DFT results

At the LAK level, Gd4GaSbS9 (Aea2) shows a mean atomic volume of 23.5 Å3/atom. In experiments on Gd4GaSbS9 (Aea2), the volume is 22.16 Å³/atom (293 K, diffraction).
At the DFT (LDA) level, skutterudite cobalt triarsenide shows a mean atomic volume of 16.5 Å3/atom. As measured, CoAs3 (Im-3) has a volume of 17.26 Å³/atom (diffraction).
According to revPBE, HfAu2 (I4/mmm, No. 139) has a mean atomic volume of 19.1 Å3/atom.
According to revPBE+D3, strontium gallate (P21/c, No. 14) has a mean atomic volume of 14.6 Å3/atom. In experiments on it, the volume is 14.42 Å³/atom (diffraction).
According to r2SCAN0, α-bismuth triselenide has a mean atomic volume of 29.8 Å3/atom. In experiments on it, the volume is 28.38 Å³/atom (diffraction).
At the DFT-PBE level, GdB6 (Pm-3m) shows a mean atomic volume of 9.9 Å3/atom. As measured, GdB6 (Pm-3m) has a volume of 9.93 Å³/atom (diffraction).
According to LAK, Bi2Mo2O9 (P21/c) has a mean atomic volume of 15.4 Å3/atom. Experimentally, Bi2Mo2O9 (P21/c) has a volume of 14.81 Å³/atom (diffraction).
At the rVV10 level, chalcopyrite silver gallium diselenide shows a mean atomic volume of 26.1 Å3/atom. When it is measured, the volume is 24.42 Å³/atom (diffraction).
According to LAK, chalcopyrite-type zinc tin phosphide has a mean atomic volume of 23.6 Å3/atom.
At the AM05 level, La3CuGeSe7 (P63, No. 173) shows a mean atomic volume of 25.0 Å3/atom. Experiment gives La3CuGeSe7 (P63) a volume of 25.46 Å³/atom (diffraction).
According to HSEsol, ceria (cerium(IV) oxide) (Fm-3m, No. 225) has a mean atomic volume of 12.8 Å3/atom. Experiment gives it a volume of 13.18 Å³/atom (298 K, diffraction).
According to rev-vdW-DF2, K2SiO3 (P21/c) has a mean atomic volume of 16.7 Å3/atom. Experiment gives it a volume of 16.80 Å³/atom (diffraction).
At the PBE0 level, double perovskite barium yttrium tantalate (Fm-3m, No. 225) shows a mean atomic volume of 15.0 Å3/atom.
According to AM05, Nb2CAs MAX phase (P63/mmc, No. 194) has a mean atomic volume of 14.0 Å3/atom.
According to HSEsol, m-lithium metazirconate has a mean atomic volume of 9.8 Å3/atom.
At the MS2 level, YAuGe (P63mc, No. 186) shows a mean atomic volume of 20.4 Å3/atom. Measurements on YAuGe (P63mc) find a volume of 20.52 Å³/atom (diffraction).